Calculated properties

Within PET-OMat-S (machine-learned potential), Sc6IrRu3Tl2 (space group I4mm) is found to have a transverse wave speed cT in a polycrystalline solid of 2.346 km s⁻¹ and a Debye temperature (elastic) of 292.7 K. Within DFT (r2SCAN), HgI3 (space group C2) (remark: without LO-TO splitting) is found to have an ω_max(Γ) of 134 cm^-1. TaNi2Cu (space group I-4m2, tetragonal) (same cell size and shape as ZrNi2Cu) was studied in hybrid DFT (HSE06), where its electronic density of states near the Fermi level (within about 0.2 eV) equals 0.405 states/eV per atom, its spin polarization P close to the Fermi level equals 41.00 % and its maximum local spin moment equals 0.333 Bohr magnetons. Ta3MoGeP3 (space group Amm2) was studied in WC (remark: doubtful: it includes the strain energy of another functional's geometry), where its formation energy from the elements equals -0.73 eV/atom. Within AM05, ZnSbS (space group Pmn21) is found to have a computed VBM–CBM gap of 0.00 eV. Ti3NbC2N2 (space group P4mm, tetragonal) was studied in optB86b-vdW, where its electronic density of states near the Fermi level (within about 0.2 eV) equals 0.393 states/eV per atom. Within MACE-MPA-0 (machine-learned potential), Ag2HgSnS4 (space group I-42m, tetragonal) (+0.5% axial strain in the [001] direction) is found to have a ΔE vs. the undeformed cell of 0.043 meV atom⁻¹ and a uniaxial normal stress (compression negative) of 0.113 GPa. KCdP (space group P4/nmm, tetragonal) was studied in DFT (r2SCAN), where its electron band mass equals 0.15 mₑ. Within rigid-ion Morse (force field), brookite TiO2 (space group Pbca) is found to have a volume of 10.8 Å³ per atom. Experimentally, TiO2 (Pbca) has a volume of 10.72 Å³/atom (diffraction). Within r2SCAN+rVV10, orthorhombic tin selenide (space group Pnma, orthorhombic) (under +2.25% shear between [010] and [100]) (remark: doubtful: the cell may not be fully relaxed; without LO-TO splitting) is found to have an ω_max(Γ) of 193 cm^-1. cuprous aluminum tetrachloride (space group I-4, tetragonal) was studied in DFT (LDA), where its lowest zone-center optical phonon frequency (negative if imaginary) equals 70.50 cm^-1. Within WC, lanthanum orthoantimonate (space group I41/a, tetragonal) is found to have an electron band mass of 0.45 mₑ. Within rVV10, stannous chloride (space group P212121, orthorhombic) (same cell size and shape as GeCl2) is found to have a lowest zone-center optical phonon frequency (negative if imaginary) of 37.64 cm^-1. Within rVV10, Mo3S2SeTe3 (space group Cm) (remark: doubtful) is found to have an electron band mass of 0.63 mₑ. Ru2RhAl3 (space group Cmmm, orthorhombic) was studied in DFT (r2SCAN), where its e-ph coupling constant equals 0.291 and its 300 K electron mean free path equals 12.21 nm. Within DFT-PBEsol, Heusler FeCo2Ge (space group Fm-3m, cubic) (+1.6% axial strain in the [111] direction) is found to have a lowest zone-center optical phonon frequency (negative if imaginary) of 199.1 cm^-1. Within DFT (r2SCAN), ZrNbW2C2 (space group Pm) is found to have an e-ph coupling constant of 0.442 and a 300 K electron mean free path of 6.099 nm. AuCuSc2Te4 (space group I-42m, tetragonal) was studied in DFT (r2SCAN), where its volume equals 31.7 Å³ per atom. Within MACE-MPA-0+D3(BJ) (machine-learned potential), Cd4BeTe5 (space group R3m, rhombohedral) is found to have a polycrystalline shear modulus in the Voigt-Reuss-Hill approximation of 11.80 GPa, a Young's modulus (Voigt–Reuss–Hill average) of 32.47 GPa, a C11 of 61.13 GPa, a C12 of 33.61 GPa, a C13 of 31.18 GPa and a C33 of 81.49 GPa. Within DFT-PBEsol, Rh2Co3Ni (space group C2/m, monoclinic) (-1% axial strain in the [001] direction) is found to have a volume of 11.6 Å³ per atom. Within optB88-vdW, GaAl3Sb3As (space group Pmm2) is found to have a volume of 28.6 Å³ per atom. Within optB86b-vdW, ZrNbAl4 (space group F-43m, cubic) is found to have an electronic density of states near the Fermi level (within about 0.2 eV) of 0.385 states/eV per atom, a polycrystalline shear modulus in the Voigt-Reuss-Hill approximation of 93.33 GPa, a Young's modulus (Voigt–Reuss–Hill average) of 225.9 GPa, a C11 of 262.3 GPa, a C12 of 63.73 GPa and a C44 of 89.57 GPa. Within DD-PBE0, HfTiGe2C4 (space group P3m1) is found to have a computed VBM–CBM gap of 1.72 eV. Cd5SSeTe3 (space group R3m, rhombohedral) (-1.6% axial strain in the [0001] direction) was studied in DFT (r2SCAN), where its lowest zone-center optical phonon frequency (negative if imaginary) equals 21.00 cm^-1.